Computed values

According to PET-OMAD-S+D3(BJ) (machine-learned potential), PtS4Zr [P2/c, #13] has a bulk modulus of 48 GPa.
According to GGA-PBE, Ba2O6ScTa [P4/mmm, #123] ((110)-plane biaxial strain: +1.5%) has a strain-induced change in total energy of 5.209 meV per atom and a mean in-plane stress (negative in compression) of 3.976 GPa.
According to GGA-PBE, alpha-tin [Fd-3m, #227] (under an applied pressure of 0.5 GPa) has an average volume per atom of 36.4 Å³ per atom. In the lab, Sn (Fd-3m) at ambient pressure shows a volume of 34.19 Å³/atom (diffraction).
According to PET-OMat-S (machine-learned potential), LiZn [P4/mmm, #123] (remark: doubtful) has a ΔE_f of -0.17 eV per atom.
According to r2SCAN+rVV10, O4SiSn [Cmmm, #65] (+1.5% equibiaxial strain in (010), other strain components zero) has an electron band mass of 0.27 m0.
At the r²SCAN level, ZrTi2NbSi8 [Pmm2] shows an average volume per atom of 15.0 Å³ per atom.
At the GGA-PBE level, CNNb2 [P3m1, #156] ((0001)-plane biaxial strain: +1.5%) shows an electronic DOS in a window of about ±0.2 eV centered on the Fermi energy of 0.628 states/eV per atom.
At the revTPSS level, CdClCsI2 [Pmmm, #47] shows an average volume per atom of 38.0 Å³ per atom.
According to GGA-PBEsol, cuprous chromite [C2/m, #12] (+1.6% [001] uniaxial strain) has an electron band mass of 0.91 m0.
At the GGA-PBE level, a 2D sheet of O4TiV (in-plane uniaxial ε = +1.5%, ⊥ shortest lattice translation, other dimensions kept constant) shows an electronic DOS in a window of about ±0.2 eV centered on the Fermi energy of 0.551 states/eV per atom, an electron spin polarization in an energy window around E_F of 100 %, a largest local magnetic moment (spin contribution) of 0.981 μB, a strain-induced change in total energy of 2.055 meV per atom and an in-plane uniaxial stress (+ tensile, − compressive) of 1.978 N/m.
At the r2SCAN+D3(BJ) level, MoS6Te2W3 [Pm, #6] ((001)-plane biaxial strain: +0.75%) shows a reciprocal of the direction-averaged inverse hole effective mass of 0.809 m0, a strain-induced change in total energy of 1.610 meV per atom and a mean in-plane stress (negative in compression) of 1.800 GPa.
At the PET-OMat-S (machine-learned potential) level, HfSi4Ti [Amm2, #38] shows a lowest optical-branch frequency at the BZ center (negative for an imaginary mode) of 141.8 cm-1.